Computed values

| crystal | space group | case | functional | remark | result | measured |
|---|---|---|---|---|---|---|
| W2Se | C2/m | - | DFT (PBEsol) | - | W-site bond distance averaged over the first neighbor shell 2.819 Å | - |
| M-Nb2O5 | I4/mmm | - | DFT (PBEsol) | - | V/N 14.1 A^3/atom | volume = 14.29 Å³/atom (diffraction) |
| Mg1 Mn5 Se6 | P-62m | - | HSE06 hybrid DFT | doubtful: two programs disagree under PBEsol | formation energy -1.06 eV per atom | - |
| C16H10HgN4O2 | P-1 | at 4 gigapascals | TASK | - | calculated energy band gap 1.94 eV | - |
| Ga1 N1 V3 | Cmcm | - | DFT-LDA | doubtful: it includes the strain energy of another functional's geometry | formation energy -0.86 eV per atom | - |
| α-PbO2-type tin(IV) oxide | - | -4.5% (100) biaxial strain | optB88-vdW | - | orientationally averaged effective hole mass (harmonic average) 1.161 mₑ | - |
| Ag1 Cu1 Ga4 Ni6 | I4/mmm | - | DFT (PBEsol) | - | formation energy -0.26 eV per atom | - |
| Mg3 O8 V2 Zn1 | R-3m | - | HSE06 hybrid DFT | - | calculated energy band gap 0.00 eV | - |
| trigonal barium silicide | P-3m1 | - | DFT (PBEsol) | - | V/N 24.6 A^3/atom | volume = 25.20 Å³/atom (diffraction) |
| Al1 As1 Co2 Ta2 | Pmn21 | - | HSE06 hybrid DFT | - | V/N 15.0 A^3/atom | - |
| La4ZnNi3O10 | P-1 | - | r2SCAN meta-GGA | - | formation energy -2.53 eV per atom | - |
| ordered Sb3Te0.5Se1.5 | Pm | +3.6% (100) biaxial strain | SOGGA | - | density of states N(E) averaged over approximately EF ± 0.2 eV 0.383 states/eV per atom; E_strain 16.14 meV/atom; average of the two in-plane principal stresses (tension taken as positive) 2.603 GPa | - |
| Cd1 Pb1 S3 Sn1 | P3m1 | - | DFT-LDA | doubtful: it includes the strain energy of another functional's geometry | formation energy -0.56 eV per atom | - |
| Au2 O4 Zn1 | I41/a | - | MACE-MPA-0 (machine-learned potential) | - | V/N 12.6 A^3/atom | - |
| Al2 As7 Ga4 In1 | R3m | - | HSE06 hybrid DFT | - | calculated minimum direct band gap 1.167 eV | - |
| Cs2GeCl5Br | I4mm | -1.5% uniaxial strain along [001] | r2SCAN meta-GGA | - | E_strain 0.328 meV/atom; uniaxial normal stress (compression negative) -0.175 GPa | - |
| Al1 Ca1 La1 Sn1 | Amm2 | in the unit cell of CaLaGaSn | SG4 | - | density of states N(E) averaged over approximately EF ± 0.2 eV 0.590 states/eV per atom; average Fermi velocity 2.988 10⁵ m/s | - |
| 1T-tantalum(IV) telluride | P-3m1 | - | DFT-LDA | - | density of states N(E) averaged over approximately EF ± 0.2 eV 0.622 states/eV per atom; average Fermi velocity 4.887 10⁵ m/s | - |
| B3 Re1 U1 | P63/mmc | uniaxially strained by +2.4% along [11-20] | DFT (PBEsol) | - | V/N 11.3 A^3/atom | unstrained B3 Re1 U1 (P63/mmc): volume = 11.40 Å³/atom (diffraction) |
| Mn1 Pd1 S3 Se1 | Cm | - | M06-SX | - | calculated energy band gap 0.00 eV | - |
| Ge1 Pt3 Sc1 | P4mm | - | PBEsol+SOC | - | density of states N(E) averaged over approximately EF ± 0.2 eV 0.392 states/eV per atom | - |
| stannite Cu2CdSnTe4 | - | - | SOGGA | - | V/N 29.1 A^3/atom | - |
| Al2 Cu3 Pd1 Zr2 | P3m1 | - | MACE-MPA-0 (machine-learned potential) | - | Hill shear modulus 58.25 GPa; modulus of elasticity (Hill average) 152.1 GPa; elastic constant C11 205.4 GPa; elastic constant C12 98.84 GPa; elastic constant C13 83.67 GPa; elastic constant C33 229.9 GPa | - |
| Cd6 S2 Se1 Te3 | P3m1 | uniaxially strained by +2% along [0001] | DFT (PBEsol) | - | E_strain 1.917 meV/atom; uniaxial normal stress (compression negative) 1.115 GPa | - |